* Sc<sub>2</sub>Se<sub>2</sub>Te, atomically thin sheet: BLYP calculated band gap 0.64 eV
* ordered Ge<sub>0.5</sub>Si<sub>2.5</sub>N<sub>4</sub> (No. 6), -2.4% biaxial strain parallel to (001): PBE calculated minimum direct energy gap 4.149 eV
* hexagonal molybdenum phosphide, ε_[0001] = +0.8%, uniaxial: optB88-vdW near-Fermi-level density of states (DOS, window half-width ≈ 0.2 eV) 0.407 states/eV per atom, mean Fermi speed 5.979 10⁵ m/s, strain energy per atom 1.159 meV per atom, applied uniaxial stress (σ > 0 for tension) 3.070 GPa
* ZnCdSi<sub>2</sub>O<sub>6</sub> (No. 8), +0.75% biaxial strain parallel to (010): PBE+D3 electron effective mass 0.30 mₑ
* CuBiSbCl (No. 156): r2SCAN+D3(BJ) calculated band gap 0.67 eV
* BiSbS<sub>3</sub>, atomically thin sheet, biaxially strained in plane by +1.6%: PBE (remark: doubtful) ionisation energy 6.11 eV
* Pb<sub>2</sub>CGe (No. 160): PET-MAD-S 1.6 (machine-learned potential) lowest zone-centre optic mode frequency (negative when imaginary) 41.50 cm⁻¹
* GdAgOSe (I41md): PBEsol volume per atom 19.0 Å^3/atom
* La2NiZnBi4 (P-4m2), at 4 GPa: PBEsol lattice parameter a 4.503 Å, length of lattice vector c 9.614 Å, crystal density 10.54 g/cc, mean NN distance 2.962 Å, mean first-shell distance at the Bi site 3.108 Å
* L10 FeNi (P4/mmm): PBEsol crystal density 8.842 g/cc, mean NN distance 2.468 Å, lattice parameter a 2.468 Å, length of lattice vector c 3.531 Å, average distance from the Ni site to its 12 nearest neighbors 2.478 Å; vs measured: a = 2.533, c = 3.582 Å (tetrataenite, X-ray diffraction); FeNi (tetrataenite, P4/mmm): density 8.28 g/cm³
* B2NP (Amm2), at 2 GPa: PBEsol+D3(BJ) calculated band gap 0.74 eV
* Ag<sub>2</sub>Cu<sub>3</sub>AuSn<sub>2</sub> (No. 6), +0.5% biaxial strain parallel to (001): LDA near-Fermi-level density of states (DOS, window half-width ≈ 0.2 eV) 0.270 states/eV per atom, strain energy per atom 0.375 meV per atom, average in-plane normal stress (+ tensile, − compressive) 0.758 GPa
* Zn3SSe2 (I-4m2), -3% uniaxial strain along [001]: r²SCAN (remark: without LO-TO splitting) top zone-centre optical mode 298 cm⁻¹
* Cs<sub>6</sub>OBr<sub>4</sub> (No. 167): SevenNet-0 (machine-learned potential) volume per atom 45.6 Å^3/atom
* brookite TiO2 (Pbca), +5.4% shear strain between [010] and [001]: SevenNet-l3i5+D3(BJ) (machine-learned potential) strain energy per atom 6.898 meV per atom, τ 3.772 GPa
* Pd2GeSi (Pmc21), +3.6% shear strain between [001] and [100]: rSCAN near-Fermi-level density of states (DOS, window half-width ≈ 0.2 eV) 0.271 states/eV per atom
* 3C-silicon carbide (No. 216), +2.4% shear deformation between [001] and [110]: GW (G0W0@PBE) calculated minimum direct energy gap 5.425 eV; vs measured: unstrained SiC (3C, F-43m): smallest direct gap 6.0 eV (298 K)
* γ-silicon nitride (No. 227), 15 GPa: r²SCAN calculated band gap 4.21 eV; vs measured: Si3N4 (Fd-3m) at ambient pressure: band gap 4.85 eV (powder, soft X-ray emission and absorption)
* Ni<sub>6</sub>AuHg (No. 187), +2.25% biaxial strain parallel to (11-20): PBEsol lattice parameter a 5.262 Å, length of lattice vector c 4.310 Å, crystal density 12.31 g/cc, mean NN distance 2.488 Å, d<sub>min</sub>(Ni–first shell) 2.435 Å, largest Ni–ligand distance in the first coordination shell 2.825 Å
* orthorhombic perovskite BTO, -2.4% biaxial strain parallel to (001): r²SCAN calculated band gap 2.51 eV; vs measured: unstrained BaTiO3 (tetragonal, P4mm): band gap 3.2 eV
* Ba2ZrSnO6 (Fm-3m), +1.2% shear strain between [001] and [110]: SevenNet-l3i5 (machine-learned potential) strain energy per atom 0.570 meV per atom, τ 1.015 GPa
* ThPd<sub>2</sub>Si<sub>2</sub> (No. 139), +2.4% biaxial strain parallel to (001): AM05 near-Fermi-level density of states (DOS, window half-width ≈ 0.2 eV) 0.427 states/eV per atom, strain energy per atom 11.64 meV per atom, average in-plane normal stress (+ tensile, − compressive) 4.261 GPa
* germanium(IV) sulfide (No. 194): LDA near-Fermi-level density of states (DOS, window half-width ≈ 0.2 eV) 0.381 states/eV per atom, energy per atom referenced to the I-42d structure 341.4 meV per atom
* HfSnSe<sub>4</sub> (No. 74): MS2 (remark: doubtful: it includes the strain energy of another functional's geometry) formation enthalpy -0.83 eV atom⁻¹
* cubic perovskite cesium tin fluoride: PBE calculated minimum direct energy gap 1.685 eV
* Ti<sub>2</sub>Fe<sub>4</sub>SnC (No. 123), 4 GPa: PBEsol lattice parameter a 3.956 Å, length of lattice vector c 5.753 Å, crystal density 8.298 g/cc, mean NN distance 2.405 Å, d<sub>min</sub>(Sn–first shell) 2.534 Å, largest Sn–ligand distance in the first coordination shell 2.877 Å
* cubic rhenium trioxide, ε_[001] = +2%, uniaxial: PBE volume per atom 13.8 Å^3/atom; vs measured: unstrained ReO3 (Pm-3m): volume 13.02 Å³/atom (diffraction)
* Ga<sub>2</sub>Al<sub>2</sub>N<sub>3</sub>Sb (No. 156): PBE near-Fermi-level density of states (DOS, window half-width ≈ 0.2 eV) 0.145 states/eV per atom
* TaMo (No. 65): WC volume per atom 16.5 Å^3/atom
* niobium diselenide, atomically thin sheet: PBEsol work function φ 5.62 eV
* RuCoAl2 (P4/mmm): PBE volume per atom 12.6 Å^3/atom
* InAlPAs (No. 25), ε_[100] = -2%, uniaxial: PBEsol+D3(BJ) hole effective mass (harmonic mean over directions) 0.178 mₑ